Computed values

LuOs3B [Pm-3m] by r2SCAN => volume 14.4 Å³/atom
TiGeF6 [R-3] by HSE06 => theoretical least direct gap 3.92 eV
NaTlF4 [I4_1/amd] by r2SCAN => magnetic moment 0.00 μB/atom
rock-salt YTe [Fm-3m] by r²SCAN+rVV10, from the optical spectrum => plasma energy of the free electrons 5.89 eV
NaBP2O7 [Pcca] by HSE06 => theoretical least direct gap 7.83 eV
NaGeH(OH) [R-3m] by r²SCAN+rVV10 => density 2.76 g/cm³, energy above competing phases 80 meV/atom, cohesive energy 3.35 eV/atom
Na3H(OH)2 [Imm2] by r2SCAN => formation energy -1.11 eV/atom
HfAs [Fm-3m] by r2SCAN => resistivity at 300 K of a square wire 8 nm wide in r2SCAN 51.8 μΩ cm
Li2AuAl [F-43m] by r2SCAN => density 6.73 g/cm³, energy above competing phases -43 meV/atom, cohesive energy 3.07 eV/atom, states at Fermi level 0.29 per eV per atom
CaNiGa3Ge [I4mm] by r2SCAN => volume 17.5 Å³/atom
Ir3Pd3Pt4H2 [Pmm2], wavelength: 633, thickness: 10 by PBEsol => chroma C* 3, share of sunlight that a flat surface absorbs 20 %, transmittance of daylight through a film 10 nm thick 18 %, width of the hyperbolic range of photon energy 0.00 eV, contrast of the reflectance between polarisations at 633 nm 4 points, mean absorption of a small sphere in water from 400 to 700 nm 11.2 μm² per μm³
Co3SnGe2 [P6/mmm] by PBEsol => resistivity at 300 K 9.0 μΩ cm
silver iodide (AgI) [Cmcm] by HSE06 => theoretical least direct gap 2.44 eV [experimental value: AgI (P63mc): band gap 2.8 eV]
ZrSeS [P2_1/m] by r²SCAN+rVV10 => magnetic moment 0.00 μB/atom
TlAsF4 [P2_1/m] by HSE06, on the structure from r²SCAN => electronic permittivity in HSE06 2.69
Sr3PbS4 [Pm-3m] by HSE06 => theoretical band gap 1.93 eV
Lu3Ni3Pb2 [Cmcm] by r²SCAN+rVV10 => energy above competing phases 33 meV/atom, states at Fermi level 0.56 per eV per atom
Th2CN [R-3m] by r²SCAN, quasi-harmonic to first order => mean linear thermal expansion at 300 K by r2SCAN 6.3 10⁻⁶/K, mean linear thermal expansion from 300 to 1000 K by r2SCAN 6.8 10⁻⁶/K, mean Grüneisen parameter at 300 K by r2SCAN 1.55, thermal pressure coefficient at 300 K by r2SCAN 3.20 MPa/K
La4N3 [Pm-3m] by PBEsol => density 7.00 g/cm³, states at Fermi level 0.38 per eV per atom
HgV2O6 [C2/m] by r²SCAN+rVV10 => volume 12.0 Å³/atom [experimental value: HgV2O6 (Pbca): volume 11.81 Å³/atom (diffraction)]
BaTaO3 [Pm-3m] by r2SCAN => width of the clear window above the lowest plasmon 0.06 eV, width of the hyperbolic range of photon energy 0.00 eV, chroma C* 49, lightness L* 53, redness a* 4, yellowness b* 49
lead chloride (PbCl2) [Fm-3m] by r²SCAN, of the electrons alone => birefringence 0.000, refractive index 2.071 [experimental value: PbCl2 (Pnma): refractive index 2.199 (298 K)]
AlAsO4 [Cmmm], compare: structure by LDA => volume in LDA 8.78 Å³ per atom, formation energy in LDA -2.353 eV per atom [experimental value: AlAsO4 (P3121): volume 13.66 Å³/atom (diffraction), formation enthalpy -1431.1 kJ/mol (298.15 K)]
schiavinatoite (NbBO4) by r2SCAN => electronic permittivity 5.46
thallium hexafluorosilicate (Tl2SiF6) [Fm-3m], gap: HSE06, wavelength: 589, thickness: 500 by r²SCAN with independent particles and HSE06's gap, at long wavelengths => long-wave refractive index by independent particles 1.64, long-wave birefringence by independent particles 0.000 [experimental value: refractive index 1.546 (powder, at 589 nm, grain immersion in white light)]
HgAs2O6 [P-31m] by r2SCAN => density-of-states mass of the electrons 0.23 mₑ, electron mass in the lightest direction 0.23 mₑ, electron mass in the heaviest direction 0.24 mₑ, electrons' distance to the next band at their edge 4.06 eV, density-of-states mass of the holes 6.97 mₑ, hole mass in the lightest direction 0.74 mₑ
TlPb2InS4 [Cmmm] by r²SCAN+rVV10 => formation energy -0.67 eV/atom
strontium digallide (SrGa2) [P6/mmm] by PBEsol => phonon-limited resistivity at 300 K along the best direction 25.41 μΩ cm, ratio of the highest to the lowest resistivity by direction 2.29, phonon-limited resistivity at 77 K by Ziman's formula 5.94 μΩ cm, rise of the phonon-limited resistivity with temperature at 300 K 0.35 % per K, Drude lifetime of the electrons at 300 K 10.2 fs, plasma energy in PBEsol 3.91 eV
ScCoH3 [Cmcm] by r2SCAN => largest atomic moment 0.87 μB, magnetisation 0.00 T, lead of parallel spins over the best other order -124.8 meV per magnetic atom
Lu6(BO3)4(CO3)2(C2O4) [P21/c] by r2SCAN => magnetic moment 0.00 μB/atom
BeAlF5 [Cc] by r²SCAN+rVV10 => density 2.96 g/cm³, energy above competing phases 11 meV/atom, cohesive energy 5.46 eV/atom
barium titanate (BaTiO3) [C222_1] by r2SCAN => energy above competing phases 30 meV/atom